Simulation summary

Q: What does r²SCAN give for CuNa3Nb2O12Sb2 in P-1?
A: The elastic shear modulus is 38 GPa and the elastic modulus is 100 GPa.

Q: What does r²SCAN give for the (010) surface of Ta5C3N in Cm?
A: The WF is 3.4 eV.

Q: What does PBEsol, at the ground state's structure give for Cs2F2GdH4Na in Imm2?
A: The estimated depth of the Ce³⁺ 5d level below the conduction band edge is 1.00 eV.

Task: estimate the r²SCAN result for Au4Ga3Sn3 in P3m1.
Answer: density 10.45 g/cm³, signed distance to the hull of all other phases (positive above) 15 meV per atom, cohesive energy 3.33 eV atom⁻¹ and Fermi-level density of states 0.33 per eV per atom

Task: estimate the r²SCAN result for the N6Pt19Ti13 (1 1 1) surface in Pm-3m.
Answer: surface energy σ 1.7 J m-2

Task: estimate the r²SCAN result for rock-salt MgS in Fm-3m.
Answer: calculated energy gap 3.5 eV

Task: estimate the r2SCANh result for Ag15Al16InS8Se24 in P1.
Answer: formation enthalpy -0.8 eV atom⁻¹

Q: What does r2SCAN+rVV10 give for Td-Te2W?
A: The density is 9.23 g/cm³, the cohesive energy is 4.58 eV atom⁻¹ and the Fermi-level density of states is 0.133 per eV per atom.
As measured, it has a density of 9.43 g/cm³ (orthorhombic, 298 K).

Task: estimate the r2SCAN+rVV10 result for Ga5La2Sr in R-3m.
Answer: formation enthalpy -0.7 eV atom⁻¹

Task: estimate the r²SCAN result for NaPtGa2 in R-3m.
Answer: density 7.75 g/cm³, signed distance to the hull of all other phases (positive above) 25 meV per atom, cohesive energy 3.61 eV atom⁻¹ and Fermi-level density of states 0.28 per eV per atom

Task: estimate the GGA-PBEsol result for Au2Ir2KOs2Sc3Zr2 in P4/mmm.
Answer: V/N 19 Å3/atom

Task: estimate the r²SCAN result for Lu2O2Te in Amm2.
Answer: static relative permittivity ε_r screening a point charge 15.6

Q: What does GGA-PBEsol give for Pt5Ga3 in Cmmm (compare: mixture)?
A: The PBEsol equilibrium volume is 14.68 Å3/atom and the PBEsol formation energy is -0.574 eV atom⁻¹.
Experimentally, it has a volume of 14.74 Å³/atom (diffraction).

Task: estimate the the study of adsorption in HSE06 (starting from r2SCAN's structures) result for the Cs3InO3 (1 0 -1) surface in P-1 (remark: at this coverage).
Answer: adsorption energy E_ads of H at the HSE06 level -0.07 eV

Task: estimate the r²SCAN result for the Mo2Nb3O14Rb (0001) surface in P-3m1 (remark: may be polar).
Answer: surface energy σ 0.5 J m-2

Q: What does r²SCAN give for Hf8Zr13Nb6N27 in Fm-3m?
A: The magnetization M is 0.0 μB per atom.

Q: What does r²SCAN give for Ge3Hf2Sc in Pnma?
A: The V/N is 18 Å3/atom.

Q: What does r²SCAN give for LiCuO2 in R-3m?
A: The largest local moment is 1.01 Bohr magnetons, the saturation magnetization is 0.00 T and the energetic preference for ferromagnetism over the lowest-lying alternative ordering is -12 meV per magnetic atom.

Task: estimate the r²SCAN result for Al7C7NaY2 in R3m.
Answer: formation enthalpy -0.3 eV atom⁻¹

Task: estimate the r2SCANh result for MnTa2O6 in P42/mnm.
Answer: V/N 12 Å3/atom
In the lab, MnTa2O6 (Pbcn) shows a volume of 11.71 Å³/atom (diffraction).

Task: estimate the HSE06+D3 result for ScP in F-43m.
Answer: calculated energy gap 2.4 eV
As measured, ScP (Fm-3m) has a band gap of 1.1 eV.

Task: estimate the r²SCAN result for N3Zr4 in C2/m.
Answer: elastic shear modulus 111 GPa and elastic modulus 284 GPa

Task: estimate the r²SCAN result for the CoMnSc (0 1 3) surface in Imma.
Answer: surface energy σ 1.9 J m-2

Task: estimate the r²SCAN result for ordered ZrVGe0.75Si0.25 in Cmcm.
Answer: elastic shear modulus 85 GPa and elastic modulus 210 GPa

Q: What does r²SCAN give for Ni2ZnSi3 in R3m?
A: The density is 5.58 g/cm³, the signed distance to the hull of all other phases (positive above) is 28 meV per atom, the cohesive energy is 4.46 eV atom⁻¹ and the Fermi-level density of states is 0.29 per eV per atom.

Task: estimate the HSE result for ZnIn2GeN4 in I-42m.
Answer: calculated energy gap 1.6 eV

Task: estimate the r2SCANh result for Li2ZnSi2Te2Se4 in Fdd2.
Answer: calculated energy gap 2.9 eV

Q: What does r²SCAN give for LaNdO6W in I41cd (remark: 4f moments left out)?
A: The magnetization M is 0.0 μB per atom.

Task: estimate the r²SCAN result for the PV2 (1 1 2) surface in Pnma.
Answer: WF 4.2 eV

Q: What does HSE give for Mn2O3Zn in C2/m?
A: The calculated minimum direct band gap is 1.96 eV.

Q: What does r2SCAN+U give for CoPdO2 in P63/mmc?
A: The magnetization M is 0.0 μB per atom.

Q: What does r²SCAN give for CsPbPt5Te2 in Cmmm?
A: The magnetization M is 0.0 μB per atom.